Simulation summary

1. MgO: GGA-PBE ν (Hill average) 0.195, longitudinal wave speed c_L in a polycrystal 9.392 km/s, aggregate shear-wave velocity V_S 5.781 km/s, Debye temperature Θ_D from the average sound velocity 894.5 K; vs measured: Poisson's ratio = 0.18 (295 K, Voigt-Reuss-Hill average of measured elastic constants), longitudinal speed of sound = 9.67 km/s (rock salt, 300 K, Hill average of single-crystal constants, ultrasonic pulse), transverse speed of sound = 6.041 km/s (periclase, single crystal, 298 K, isotropic average from single-crystal data), Debye temperature = 946 K (periclase, single crystal)
2. BiInSe2Te, atomically thin sheet, -0.5% biaxial strain in its plane: GGA-PBEsol (remark: doubtful) valence band maximum below the vacuum level 5.68 eV